Calculated properties

Crystal; Symmetry; Case; Method; Result; measured
K₂S; Fm-3m, #225; at 4 GPa; HSE06@PBE; calculated minimum direct band gap 4.197 eV; -
trigonal Ti₂C; R-3m, #166; -; PBE; "DOS near EF (about ±0.2 eV) 0.640 states/eV per atom; mean carrier speed at the Fermi energy 2.869 10⁵ m/s; direction-averaged Drude plasma frequency 3.668 eV; unscreened plasma energy in the basal plane 3.980 eV; intraband plasma frequency ωp (E ∥ c) 2.947 eV; directionally averaged resistivity–mean free path product 12.42 10⁻¹⁶ Ω m²"; -
ZnO; F-43m; -; PBEsol on HSE06 bands with spin–orbit coupling; "spherically averaged electron mobility μn (300 K) 310.1 cm² V⁻¹ s⁻¹; electron mobility along the stress direction at 300 K 310.1 cm² V⁻¹ s⁻¹; mean transverse electron mobility (⊥ to the loading axis, 300 K) 310.1 cm² V⁻¹ s⁻¹"; ZnO (zincite, P63mc): electron mobility 200 cm²/(V s) (lattice mobility)
rock-salt BaSe; -; at 2 GPa; PBEsol; volume 33.7 Å^3/atom; BaSe (Fm-3m) at ambient pressure: volume 35.94 Å³/atom (diffraction)
Mo₂CGe; P-6m2, #187; -; PBEsol; "C13 181.2 GPa; C33 494.4 GPa; C44 202.1 GPa; direction-averaged Drude plasma frequency 4.117 eV; unscreened plasma energy in the basal plane 3.608 eV; intraband plasma frequency ωp (E ∥ c) 4.980 eV"; -
Al3PAs2; I-4m2; -; PBEsol; compression modulus 77 GPa; -
ordered ZnSe₀.₅Te₀.₅; P-4m2, #115; -; LDA; volume 24.5 Å^3/atom; -
HT-CoLiO₂; -; -; PBE; calculated VBM–CBM gap 1.12 eV; -
KO; P6₃/mmc, #194; -; PBEsol; electron effective mass m* 1.01 m_e; -
zinc-blende BeTe; -; at 0.5 GPa; GW (G₀W₀@PBE); calculated minimum direct band gap 4.709 eV; BeTe (F-43m) at ambient pressure: smallest direct gap 4.1 eV (298 K)
CuAu-ordered Ga₀.₅Al₀.₅N; -; -; PBEsol; "hole effective mass mh* harmonically averaged over directions 0.511 m_e; modulus of rigidity (Hill average) 112.1 GPa; aggregate Young's modulus Y (VRH) 282.2 GPa; C11 383.6 GPa; C12 51.50 GPa"; -
beta-AlCo; -; -; PBEsol; DOS near EF (about ±0.2 eV) 0.402 states/eV per atom; -
rock-salt SrS; -; -; PBEsol; "unit-cell edge length a 5.968 Å; density 3.739 g/cc; avg. NN distance rNN 2.984 Å; average distance from S to its 6 nearest neighbors 2.984 Å"; a = 6.02 Å (cubic), density 3.643 g/cm³
PtAg; P4/mmm, #123; -; PET-OMAD-S (machine-learned potential); "modulus of rigidity (Hill average) 57.24 GPa; aggregate Young's modulus Y (VRH) 155.4 GPa; ω_max(Γ) of the simulation cell 196.3 cm⁻¹; VRH Poisson's ratio 0.357; polycrystalline longitudinal sound velocity 4.003 km s⁻¹; transverse acoustic velocity vT in polycrystalline form 1.887 km s⁻¹"; -
rock-salt ZrC; Fm-3m; +2.25% shear strain between [110] and [001]; PBEsol; "electron-phonon coupling constant λ 0.172; electron mean free path at 300 K 22.17 nm"; -
MgGeO₃ ilmenite; -; at 12 GPa; PBEsol; volume 9.2 Å^3/atom; MgGeO3 (R-3) at ambient pressure: volume 9.67 Å³/atom (diffraction)